DFT results

orthorhombic K2Na3TlO4 [No. 72] by DFT (r2SCAN) => average volume per atom 19.8 A^3/atom
trigonal Fe3Ir4Ga [No. 164] by DFT (r2SCAN) => average volume per atom 13.5 A^3/atom
gamma-vanadium dihydride by DFT (r2SCAN) => average volume per atom 6.1 A^3/atom; vs observed: volume = 6.49 Å³/atom (diffraction)
trigonal NaY2CuSn2 [No. 156] by DFT (PBEsol) => average volume per atom 23.0 A^3/atom
delafossite copper(I) ferrite by PBE+U => average volume per atom 11.9 A^3/atom; vs observed: volume = 11.41 Å³/atom (diffraction)
orthorhombic thallous nitrite [No. 36] by DFT (r2SCAN) => average volume per atom 17.6 A^3/atom
tetragonal RbTi2OTe2 [No. 123], spin-restricted by r²SCAN+rVV10 => average volume per atom 23.6 A^3/atom
cubic Rb2AgFeCl6 [No. 225] by PBE0 => average volume per atom 26.8 A^3/atom
orthorhombic CsAgMnF6 [No. 74] by r²SCANh => average volume per atom 16.5 A^3/atom
orthorhombic CsKPdAs2 [No. 63] by DFT (r2SCAN) => average volume per atom 30.4 A^3/atom
rhombohedral Na3Ni4(BO3)4 [No. 146] by r²SCAN+U => average volume per atom 11.6 A^3/atom
La8Ru3I4 [R-3m] by DFT (PBEsol) => average volume per atom 31.8 A^3/atom
monoclinic PbSbO2I [No. 12], spin-restricted by vdW-DF-cx => average volume per atom 21.5 A^3/atom
cubic potassium astatide [No. 221] by DFT (r2SCAN) => average volume per atom 43.0 A^3/atom
VBe2 [Fd-3m] by DFT (r2SCAN) => average volume per atom 9.7 A^3/atom
monoclinic NaTlPbO2 [No. 12] by r²SCAN+rVV10 => average volume per atom 18.5 A^3/atom
hexagonal ScPtSi [No. 187] by DFT (r2SCAN) => average volume per atom 16.6 A^3/atom
hexagonal SrGaSiH [No. 186] by DFT (r2SCAN) => average volume per atom 19.0 A^3/atom; vs observed: SrGaSiH (P3m1): volume = 19.00 Å³/atom (diffraction)
Ba3Er4O9 [R3] by hybrid DFT (HSE06) => average volume per atom 16.5 A^3/atom; vs observed: volume = 16.76 Å³/atom (diffraction)
trigonal ordered Hf0.5Zr0.5I3 [No. 157] by hybrid DFT (HSE06) => average volume per atom 46.1 A^3/atom
NiO(OH) [Pmn21] by r²SCAN+rVV10 => average volume per atom 7.2 A^3/atom
YCo3Rh2 [P6/mmm] by DFT (PBE) => average volume per atom 15.3 A^3/atom
orthorhombic CoFeO2(OH)2 [No. 26] by r²SCAN+U+rVV10 => average volume per atom 8.5 A^3/atom
Ba2Cu2PdO5 [Cmmm] by DFT (r2SCAN) => average volume per atom 15.6 A^3/atom
hexagonal Zr9Be8Si4Te3 [No. 189] by DFT (r2SCAN) => average volume per atom 16.7 A^3/atom
orthorhombic BaSr5Sn3 [No. 44] by DFT (PBE) => average volume per atom 44.4 A^3/atom
monoclinic barium titanium trisulfide [No. 8] by DFT (r2SCAN) => average volume per atom 23.2 A^3/atom; vs observed: BaTiS3 (P63/mmc): volume = 22.92 Å³/atom (diffraction)
monoclinic Ni3Fe2O6 [No. 12] by r²SCAN+U => average volume per atom 10.0 A^3/atom
CaCuScS3 [P21/m] by HSEsol => average volume per atom 20.1 A^3/atom
orthorhombic CeTa2B6 [No. 71], spin-restricted by DFT (PBE) => average volume per atom 11.1 A^3/atom
orthorhombic iron orthovanadate [No. 63] by r²SCAN+U => average volume per atom 11.9 A^3/atom; vs observed: volume = 11.86 Å³/atom (diffraction)
monoclinic Sr3H2Br4 [No. 11], spin-restricted by DFT (PBE) => average volume per atom 26.7 A^3/atom